Simulation summary

CuCl2 in Pnnm, -1% biaxial strain in the (010) plane by rev-vdW-DF2 -> atomic volume 22 Å3/atom; vs experimental value: unstrained CuCl2 (C2/m): volume 21.92 Å³/atom (diffraction)
Fe2Co2PtNi3 in Pmm2, -1.6% strain applied along the [100] axis by SevenNet-0 (machine-learned potential) -> strain energy 0.554 meV per atom, σ (uniaxial, tension positive) -0.927 GPa
Pb2SnTiO6 in R3m by LDA -> mh* (harmonic average over directions) 0.734 mₑ
Sc3Al2N5 in R-3m, -1.5% biaxial strain in the (0001) plane by AM05 -> strain energy 8.227 meV per atom, average in-plane normal stress (+ tensile, − compressive) -8.689 GPa
L12 PtNi3 in Pm-3m, at 8 GPa by LDA -> DOS near EF (about ±0.2 eV) 1.697 states/eV per atom, electron spin polarization in an energy window around EF -46.87 %, highest spin moment of any atom 0.553 Bohr magnetons
PbSi5 in P3m1, -1.2% strain applied along the [0001] axis by LDA -> DOS near EF (about ±0.2 eV) 0.149 states/eV per atom
GeBr4 in P-43m, +1.5% biaxial strain in the (001) plane by r2SCAN+D3(BJ) -> strain energy 0.358 meV per atom, average in-plane normal stress (+ tensile, − compressive) 0.149 GPa
Cu3Au-type MnZn3 by PBE (remark: not the ground state) -> magnetization M 0.7 μB/atom
ZrWAs2O2 in Cm by PBE -> atomic volume 20 Å3/atom
MgZn4S5 in R3m, +1.5% biaxial strain in the (0001) plane by MACE-MPA-0 (machine-learned potential) -> atomic volume 21 Å3/atom
AlRe3 in Fm-3m by PBEsol -> lowest optical phonon frequency at Γ (imaginary shown as negative) 88.71 cm-1
GaTe, freestanding sheet, uniaxial ΔL/L0 = +4% along the in-plane direction orthogonal to a shortest lattice vector by PBEsol+D3 -> calculated lowest direct bandgap 1.666 eV
InS, freestanding sheet, at the lattice parameters of InSe by HSE06 -> electron affinity χ 4.8 eV
BaSnNb2O6 in P4/mmm, -2% biaxial strain parallel to (001) by SevenNet-0 (machine-learned potential) -> strain energy 12.00 meV per atom, average in-plane normal stress (+ tensile, − compressive) -7.103 GPa
CdGeN2 in R3m by PET-MAD-S 1.6 (machine-learned potential) -> E_form 0.2 eV/atom
WVO4 in P-42_1m by MACE-MPA-0 (machine-learned potential) (remark: doubtful: it relaxed to a cell whose proportions differ from the given one's by over 8%) -> lowest optical phonon frequency at Γ (imaginary shown as negative) 129.4 cm-1